We ran MACE-MPA-0 (machine-learned potential) on tetragonal lead ruthenium hafnium oxide (PbRu2HfO6) (P4/mmm) and found that its cell volume per atom is 12 Å3/atom.

We ran AM05 on Sc2CO (P-6m2) and found that its cell volume per atom is 14 Å3/atom.

We ran CHGNet 0.3.0 (machine-learned potential) on hexagonal yttria (P-3m1) and found that its cell volume per atom is 14 Å3/atom. Experiment gives Y2O3 (Ia-3) a volume of 15.07 Å³/atom (298 K, diffraction).

When cubic titanium arsenide (Fm-3m) is calculated with r²SCAN, the cell volume per atom is 17 Å3/atom.

We ran MEAM (force field) on rock-salt TiN (Fm-3m) (+0.75% biaxial strain in the (001) plane) and found that its cell volume per atom is 10 Å3/atom. Experiment gives unstrained TiN (Fm-3m) a volume of 9.49 Å³/atom (diffraction).

When TaWMo (Fmm2) (+3% uniaxial strain along [100]) is calculated with PBE, the cell volume per atom is 17 Å3/atom.

We ran PET-OMat-S (machine-learned potential) on cubic perovskite NbSrO3 and found that its cell volume per atom is 14 Å3/atom. Measurements on NbSrO3 (Pnma) find a volume of 13.07 Å³/atom (diffraction).

We ran RPBE on L10 NiFe (P4/mmm) and found that its cell volume per atom is 12 Å3/atom. As measured, it has a volume of 11.49 Å³/atom (diffraction).

When Cs2AgAuI3Cl3 (Amm2) (Amm2 order with 33% unlike pairs) is calculated with PET-OMat-S+D3(BJ) (machine-learned potential), the cell volume per atom is 35 Å3/atom.

When orthorhombic Ru-Co-Mn-Ni compound RuCoMnNi (Pmmm) is calculated with PBE, the cell volume per atom is 12 Å3/atom.

When cubic Nb-W compound NbW (Pm-3m) is calculated with PBE, the cell volume per atom is 17 Å3/atom.

When zinc-blende GaN (F-43m) (+0.8% biaxial strain in the (001) plane) is calculated with Stillinger-Weber (force field), the cell volume per atom is 12 Å3/atom. In the lab, unstrained GaN (P63mc) shows a volume of 11.52 Å³/atom (diffraction).